DFT results

1. Σ = 3 [1-10] (22-1)//(001) asymmetrical tilt boundary in NaCl-type HfN: r²SCAN (remark: a lower structure may exist) radius of the largest interstitial hole, to the nearest nucleus 2.16 Å
2. amorphous Si3N4 with 4.3 NH2 and 4.3 NH per nm², MoO2Cl2 adsorbed on a full inhibitor layer of trichloro(propyl)silane (bound by Si(nPr)Cl3 + H* → SiC3H7Cl2* + HCl; 2.6 per nm²), 1.16 nm² cell, gas at 10 Pa: transition-state theory on rev-vdW-DF2//r2SCAN+rVV10 (remark: not checked against measurements; one patch of a glass that a learned potential made; the slab has a lower form; with estimated vibrations) log10 of the equilibrium fractional coverage by the intact molecule, ignoring reactions (400 °C) -10.0
3. Sr<sub>2</sub>TiO<sub>4</sub> in the Ruddlesden-Popper structure with potassium on strontium sites and tantalum on titanium sites (2 K and 2 Ta in 4 formula units), lowest arrangement found, stress-free, space group Cm, the ideal Ruddlesden-Popper cell's axes a ≤ b, single domain at 0 K and fixed strain: PBEsol (remark: the same calculation in r2SCAN+rVV10 missed its lab check; functionals disagree on whether it's polar; seems to include a switch that may be irreversible; the cell is polar, so this may be a frozen ferroelectric's response; its symmetry isn't settled) permittivity between fields of ±1 MV/cm (along b) 122, polarization induced by 1 MV/cm (along b, in the stiffer sense) 7.50 μC/cm², energy density stored at 1 MV/cm (along b, in the stiffer sense) 2.87 J/cm³, polarization induced by 1 MV/cm (along b, in the softer sense) 13.92 μC/cm², energy density stored at 1 MV/cm (along b, in the softer sense) 3.12 J/cm³
4. gas-phase ion-pair formation e⁻ + Ga(EtCp)Me → Ga(EtCp)⁺ + CH3⁻ + e⁻: ωB97M-V//ωB97X-D3(BJ) (remark: not checked against measurements) thermochemical threshold energy at 0 K 8.03 eV
5. gaseous TeH(vinyl): PBE0-D3(BJ) Te-H distance (centre to ligand) 1.658 Å, Te-C distance (centre to ligand) 2.094 Å, intrinsic atomic orbital charge on the central Te 0.20 e, Bader charge on the central Te 0.49 e
6. amorphous Ga-Zn oxide (Ga:Zn = 1:2), Zn atom (neighbours O at 1.87, 1.89 and 1.97 Å; nearest metal Zn at 2.87 Å; 1.81 Å from the defect) at an O vacancy (charge +1; the missing O was bonded to 1 Ga and 3 Zn; nearest metals Ga at 1.7 Å, Zn at 1.8 Å, Zn at 2.6 Å, Zn at 2.6 Å and Zn at 3.5 Å): HSE06 on r2SCAN geometries (remark: not checked against measurements; a learned potential made the glass; the isotropic part lacks core polarization; this form is never the stable one in HSE06) isotropic ⁶⁷Zn hyperfine coupling 46.6 MHz, principal ⁶⁷Zn hyperfine value (smallest in size) 37.7 MHz, principal ⁶⁷Zn hyperfine value (middle in size) 41.3 MHz, principal ⁶⁷Zn hyperfine value (largest in size) 60.8 MHz
7. slab model of the monoclinic ZrO<sub>2</sub> (001) surface (P21/c, free-standing, 5 cation layers), no adsorbates: one-shot HSE06 on r2SCAN+rVV10 orbitals and geometries (remark: not checked against measurements) surface energy (mean of both faces) 1.5 J/m2, energy relative to the bulk monoclinic (P21/c) phase 492.6 meV per cation
8. monoclinic HfO<sub>2</sub>, Ta in an interstitial position, spin-polarized, total moment 1 μB at charge state +4 and 0 μB at charge state +3: HISS (remark: the spin is unsure; an unsure charge correction) mass-weighted displacement ΔQ between the charge states (+4/+3) 1.83 amu^½ Å, largest displacement of an atom between the charge states (+4/+3) 0.09 Å
9. gas-phase ion-pair formation e⁻ + Sn(OH)(Me-amd) → Sn(Me-amd)⁺ + OH⁻ + e⁻, Me-amd: N,N'-dimethylacetamidinato: B2GP-PLYP-D3(BJ)//ωB97X-D3(BJ) (remark: not checked against measurements) thermochemical threshold energy at 0 K 7.77 eV
10. α-quartz SiO<sub>2</sub> in P3<sub>2</sub>21, C–Al defect pair (C<sub>O</sub>–Al<sub>Si</sub>), charge +3, atom: O with 1 C at 1.12 Å, part of the defect: PBEsol ΔSCF on r2SCAN geometries (remark: such values missed their lab check; less sure, as charge may have moved towards the hole) core-level O 1s binding-energy shift (relative to the perfect crystal) 6.10 eV
11. rhombohedral Al<sub>5</sub>Mo in R-3c: RPBE lattice constant a 4.980 Å, lattice constant c 26.4585 Å [lab value: a = 4.951, c = 26.23 Å (diffraction)]
12. amorphous InGaZnO4 (cooled at 3 K/ps), In atom (bonded to 5 O; to 6 O without the defect; 2.64 Å from the defect) at an O vacancy (charge 0; the missing O was bonded to 3 In and 1 Zn; nearest metals Zn at 1.7 Å, In at 1.8 Å, In at 2.6 Å, In at 3.1 Å and In at 3.3 Å): LAK on r2SCAN geometries (remark: such values missed their lab check, which had only other elements; a learned potential made the glass) quadrupole coupling C_Q of ¹¹⁵In -108 MHz